Within GGA-PBEsol, CdSr₂F₆ (Cmce) is found to have a theoretical energy gap of 4.46 eV.
Pb2SeS (P4/mmm) (-1.5% biaxial strain in the (001) plane) was studied in r²SCAN, where its energy relative to the unstrained structure equals 6.087 meV atom⁻¹ and its average in-plane normal stress (+ tensile, − compressive) equals -2.370 GPa.
InHfS₂ (R3̄m) was studied in MACE-MPA-0 (machine-learned potential), where its bulk modulus K equals 21 GPa.
hexabromodisilane (R3̄) (on the lattice of SiI3) was studied in mTASK (remark: doubtful), where its me* equals 3.51 m_e.
Within GFN1-xTB (tight binding), Sn₃GeSi₂ (C222) is found to have a bulk modulus K of 65 GPa.
Within GGA-PBEsol, Al₂SrBaF₁₀ (Imm2) (remark: doubtful: it relaxed to a cell whose proportions differ from the given one's by over 8%) is found to have a me* of 0.55 m_e.
CaSrBa₂Te₄ (P2/m) was studied in GGA-PBEsol (remark: without LO-TO splitting), where its ω_max(Γ) equals 166 cm-1.
Within r²SCAN, BaB₂PbO₆ (R3̄) is found to have a cell volume per atom of 13.7 Å^3/atom.
Within HSE, Ni₂RhIr₇ (P3m1) (+3% uniaxial strain along [0001]) is found to have an energy relative to the unstrained structure of 14.75 meV atom⁻¹ and a uniaxial stress (tension positive) of 11.95 GPa.
W₃MoPb₆O₁₈ (R3) was studied in GGA-PBEsol, where its cell volume per atom equals 15.6 Å^3/atom.
Within PET-OMat-S (machine-learned potential), CoCr₅ (Cmmm) is found to have a cell volume per atom of 11.5 Å^3/atom.
Within vdW-DF2, Ni₅HfAs (P4/mmm) is found to have a cell volume per atom of 14.5 Å^3/atom.
Within GGA-PBEsol, UBa₂Na₂O₂S₄ (P1̄) (+4.5% biaxial strain in the (001) plane, other dimensions held) is found to have a low-frequency dielectric constant of 14.0.
Within HSE, a sheet of Sn4Se3Te is found to have a theoretical energy gap of 0.97 eV.
CsCl-type YAs (Pm-3m) was studied in PET-OMat-S (machine-learned potential), where its cell volume per atom equals 22.9 Å^3/atom. Experiment gives YAs (Fm-3m) a volume of 24.21 Å³/atom (diffraction).
Within HSE, bismuth sulfide (P31c) (-1.6% biaxial strain in the (0001) plane) is found to have a theoretical lowest direct bandgap of 1.680 eV, an energy relative to the unstrained structure of 2.490 meV atom⁻¹ and an average in-plane normal stress (+ tensile, − compressive) of -0.902 GPa. In the lab, Bi2S3 (Pnma) shows a smallest direct gap of 1.7 eV (electrodeposited film).